First-principles data

compound, symmetry, system, theory, remark, result, observed
CaGe2O5, Pbam, "Si substituting for O (site 3 of 4), 1 in 20", optB86b-vdW, doubtful: it includes the strain energy of another functional's geometry, ΔE_sub 4.69 eV, -
tetragonal SrHfIr2Al, "I-4m2, tetragonal", -, SevenNet-0 (machine-learned potential), -, G_H 28.79 GPa; aggregate Young's modulus Y (VRH) 79.65 GPa; elastic tensor component C11 135.7 GPa; elastic tensor component C12 84.50 GPa; elastic tensor component C13 108.0 GPa; elastic tensor component C33 186.6 GPa, -
vacancy-ordered double perovskite Cs2TeBr6, -, "Se_{Br} defect, sublattice concentration 1/24", DSH, -, calculated width of the largest electronic gap close to E_F 1.911 eV; total spin magnetic moment of the cell 1 μB; maximum site-projected spin moment 0.279 μB, undoped Cs2TeBr6 (Fm-3m): optical gap = 2.2 eV (optical)
BaZnO2, Pna21, "(010) surface, 7.3 Å film", r2SCAN+D3(BJ), -, ionisation energy 4.16 eV, -
TaNbMo6, P4/mmm, "neutral Nb-on-Ta antisite, 32-atom cell", r2SCAN, -, density of states within about 0.4 eV of the Fermi energy 0.495 states/eV per atom, -
monoclinic CsAgBiCl6, "C2, monoclinic", "(100) facet, 3.6 Å thick layer", r2SCAN, "doubtful: the cells may differ in a second way, such as a distortion that only some of them made, so their differences needn't come from the stated change", WF 6.17 eV, -
monoclinic GeBiSbTe4, "P2_1/m, monoclinic", -, optB88-vdW, doubtful: it includes the strain energy of another functional's geometry, ΔH_mix relative to GeBi2Te4 (R-3m) and GeSb2Te4 (R-3m) -0.267 meV atom⁻¹, -
tetragonal Y3Co2Zn, "P4/mmm, tetragonal", "(110) facet, 4.7 Å thick layer", PBEsol+SOC, -, WF 2.92 eV, -
La2YNi, Pnma, "(100) surface, 10.4 Å film", HSE06, -, WF 2.85 eV, -
TiVO4, Pmc21, -, r2SCAN, -, calculated width of the largest electronic gap close to E_F 1.652 eV; calculated energy of the lowest unoccupied state relative to the highest occupied state 0.157 eV, -
monoclinic MgMnBi2S4Br2, "C2/m, monoclinic", -, PET-OMat-S (machine-learned potential), not the ground state, lowest zone-centre optic mode frequency (negative when imaginary) 33.83 cm^-1, -
PdN2O6, -, "neutral v_{N} defect in a sheet, 36-atom host supercell, chemical potentials taken from the elemental phases", HSE06, -, defect formation enthalpy ΔH_f 2.10 eV, -
orthorhombic LaFeSi2, "Cmcm, orthorhombic", "(100) facet, 6.2 Å thick layer", MACE-MPA-0 (machine-learned potential), -, surface energy σ 1.42 J/m2, -
RuBiAs, P21/c, "(010) surface, 12.9 Å film", r2SCAN, -, average distance from each atom to its closest neighbor 2.488 Å; film thickness measured between the outermost atomic centers 11.73 Å; minimum nearest-neighbour distance 2.345 Å, -
tetragonal La2ReO5, "I4/m, tetragonal", "(100) facet, 8.9 Å thick layer", PBEsol, -, conduction band minimum below the vacuum level 2.01 eV, -
monoclinic AgCuIn2Se2Te2, "C2, monoclinic", "neutral Se_{i} defect, calculated in a cell of 32 atoms", HSE06, -, calculated width of the largest electronic gap close to E_F 0.958 eV; calculated energy of the lowest unoccupied state relative to the highest occupied state 0.958 eV, -
V2Pd5, C2/c, -, r2SCAN, -, volume 14.6 A^3/atom, -
hexagonal NbMoRuC, "P-6m2, hexagonal", "(11-20) facet, 4.5 Å thick layer", r2SCAN, -, density of states within about 0.2 eV of the Fermi energy 0.779 states/eV per atom, -
In2AlAs3, C2, "(100) surface, 18.9 Å film", BLYP, -, ionisation energy 4.71 eV, -
tetragonal In6GaN7, "I-4m2, tetragonal", "Al_{In} defect (site 3 of 3), 16.7% Al substitution", HSE06, -, calculated width of the largest electronic gap close to E_F 1.158 eV; calculated energy of the lowest unoccupied state relative to the highest occupied state 1.158 eV, -
γ-CuTi-type TiAg, -, -, WC, -, density of states within about 0.4 eV of the Fermi energy 0.594 states/eV per atom, -
Mn3FeAl4, P4/mmm, "Os substituting for Fe, 1 in 4", PBEsol, -, density of states within about 0.4 eV of the Fermi energy 0.870 states/eV per atom; spin polarisation near the Fermi level -45.20 %; total spin magnetic moment of the cell 23.86 μB; maximum site-projected spin moment 2.134 μB, -
monoclinic Sc3In2AlN6, "Pm, monoclinic", "neutral v_{N} defect (site 6 of 6), 48-atom host supercell, chemical potentials taken from the elemental phases", PBEsol, doubtful: it relaxed to a cell whose proportions differ from the given one's by over 8%, defect formation enthalpy ΔH_f 1.90 eV, -
monoclinic ZnAs2, -, "(001) facet, 7.8 Å thick layer", optB88-vdW, -, conduction band minimum below the vacuum level 4.18 eV, -
Ta4VB6, P2/m, -, r2SCAN, -, density of states within about 0.4 eV of the Fermi energy 0.286 states/eV per atom, -
rhombohedral Ni2TeSe3, "R-3m, rhombohedral", "2D form, 2L", r2SCAN+rVV10, -, density of states within about 0.2 eV of the Fermi energy 0.446 states/eV per atom, -
SrS2, C2/c, "neutral S vacancy, 24-atom cell, Sr-rich", r2SCAN, -, defect formation enthalpy ΔH_f -1.58 eV, -
orthorhombic HfPd2Cu, "Pmmn, orthorhombic", "Ti_{Hf} defect, sublattice concentration 1/8", r2SCAN+SOC, -, density of states within about 0.4 eV of the Fermi energy 0.411 states/eV per atom, -
MgCdZn2Te4, R3m, "neutral Cd-on-Zn antisite (site 1 of 2), 32-atom cell, from the pure elements", HSE06, doubtful: it includes the strain energy of another functional's geometry, defect formation enthalpy ΔH_f 0.05 eV, -
orthorhombic Sr2Pd4InAs3, "C222, orthorhombic", "Pt_{Pd} defect (site 1 of 3), sublattice concentration 1/12", LDA, doubtful: it includes the strain energy of another functional's geometry, ΔE_sub 0.18 eV, -
cubic NbAg, "Pm-3m, cubic", -, PET-OMAD-S (machine-learned potential), -, alloy formation energy referenced to the Im-3m phases of niobium and silver 509.9 meV atom⁻¹, -
Sr2ZnSb2, Cmc21, -, PBEsol, -, formation energy from the elements -0.82 eV atom⁻¹, -